With r²SCAN, we obtain for Pd3Se2 (space group R32, No. 155) a density of 8.38 g/cm³, an energy above competing phases of 16 meV/atom, a cohesive energy of 3.78 eV/atom and a states at Fermi level of 0.37 per eV per atom.
Calculations on the (111) surface of fluorite-type NbH2 (space group Fm-3m) with r²SCAN yield a work function of 4.2 eV.
With G0W0 from r²SCAN (with r²SCAN's spin-orbit coupling added), we obtain for ordered Hg0.5Cd0.5O (space group C2/m, No. 12) a calculated least direct gap by G0W0 with spin-orbit coupling of 2.06 eV and a calculated excess of the least direct gap over the band gap by G0W0 with spin-orbit coupling of 0.03 eV.
With r²SCAN, we obtain for the Mn3Pd5 (221) surface (space group Cmmm, No. 65) a work function of 4.6 eV.
With r²SCAN+rVV10, we obtain for the ordered Mg0.8Zn0.2Se (11-20) surface (space group R3m, No. 160) an ionization potential of 6.2 eV.
Calculations on Al4CO4 (space group Cmc21, No. 36) with SCAN yield a volume of 12 Å³ per atom. When it is measured, the volume is 12.46 Å³/atom (diffraction).
With HSE06, we obtain for Sr2PtH6 (space group I4/mmm, No. 139) a calculated band gap of 2.6 eV.
With r²SCAN+rVV10, we obtain for SiSe2 (space group P21/c, No. 14) a net moment of 0.0 μB per atom.
Calculations on the Ba2NiZn (0001) surface (space group P63/mmc, No. 194) (without spin polarization) with r²SCAN+rVV10 yield a work function of 2.6 eV.
With revTPSS, we obtain for Fe4GaAl3 (space group P2/m) a calculated band gap of 0.0 eV.
With r²SCAN+D4, we obtain for C6O3N6 (space group P63/m, No. 176) a net moment of 0.0 μB per atom.
Calculations on AlGeTe (space group R-3m) with r²SCAN yield a volume of 29 Å³ per atom.
With r²SCAN, we obtain for the Ag6CdF12 (11-20) surface (space group R-3, No. 148) a surface energy of 0.3 J/m².
With r²SCAN+rVV10, we obtain for NiGa2 (space group I4/mmm) a volume of 15 Å³ per atom.
Calculations on Ag2NiF4 (space group P21/c, No. 14) with r²SCAN yield a largest atomic moment of 1.69 μB, a magnetisation of 0.00 T and a lead of parallel spins over the best other order of -36 meV per magnetic atom.
With r²SCAN, we obtain for CaFe5As3 (space group P21/m) a volume of 15 Å³ per atom. When CaFe5As3 (P21/m) is measured, the volume is 14.78 Å³/atom (293 K, diffraction).
With r²SCAN, we obtain for MnCo3Ge2 (space group P-3m1, No. 164) a largest atomic moment of 3.29 μB, a magnetisation of 1.01 T, a size of the spin polarisation at Fermi level of 57 % and a lead of parallel spins over the best other order of 58 meV per magnetic atom.
Calculations on the Hf5Co (130) surface (space group Cmcm, No. 63) (without spin polarization) with r²SCAN yield a surface energy of 2.0 J/m².
Calculations on C2SF6 (space group P21/m, No. 11) with diffusion Monte Carlo on cohesion (with LDA's fixed nodes) yield a cohesive energy by diffusion Monte Carlo of 3.68 eV per atom.
Calculations on Mn2ZnN (space group P63/mmc) (no spin) with r²SCAN yield a volume of 11 Å³ per atom.
With r²SCAN, we obtain for ScInTe3 (space group Cmc21, No. 36) a shear modulus of 11 GPa and a Young's modulus of 28 GPa.
With r²SCAN, we obtain for Ti3Ni4As4 (space group Immm, No. 71) a density of 7.40 g/cm³, an energy above competing phases of 88 meV/atom, a cohesive energy of 4.69 eV/atom and a states at Fermi level of 0.59 per eV per atom.
With r²SCAN, we obtain for Na2La(CO3)(PO4) (space group P21/m, No. 11) a density of 3.25 g/cm³, an energy above competing phases of 57 meV/atom and a cohesive energy of 5.61 eV/atom.
Calculations on NaLa2RuO6 (space group P21/c) with r²SCAN yield a volume of 13 Å³ per atom. In the lab, NaLa2RuO6 (P21/c) shows a volume of 13.24 Å³/atom (diffraction).
Calculations on Sr6Co3RuO12 (space group R32, No. 155) (transition: Néel) with HSE06 fit to orders yield a Curie-Weiss temperature by the fit to orders in HSE06 of -8 K.
Calculations on Sr3Ta2O7 (space group I4/mmm) with r²SCAN yield a shear modulus of 77 GPa and a Young's modulus of 200 GPa.
With r²SCAN, we obtain for the (0001) surface of Na3PdIn3O8 (space group R-3m) a surface energy of 0.8 J/m².
Calculations on galena (PbS) (space group Fm-3m) with derived from the RPA on a second structure type (on r²SCAN's orbitals) yield an absolute RPA energy difference from the zinc-blende form of 316 meV per atom.
Calculations on ordered Hg0.75Zn0.25S (space group P-43m, No. 215) (gap: own, wavelength: 589, thickness: 500) with r²SCAN+rVV10 with independent particles and r²SCAN+rVV10's gap, at long wavelengths yield a long-wave refractive index by independent particles of 3.01 and a long-wave birefringence by independent particles of 0.000.
Calculations on the Y3ZnIn2 (111) surface (space group P4/mmm, No. 123) with PBEsol yield a surface energy of 1.2 J/m².
Calculations on Mg2ZnSeS2 (space group Cmc21, No. 36) with r²SCAN yield a density of 3.13 g/cm³, an energy above competing phases of 36 meV/atom and a cohesive energy of 3.59 eV/atom.
Calculations on the (01-12) surface of TiVO3 (space group R-3) with r²SCAN yield an ionization potential of 3.6 eV.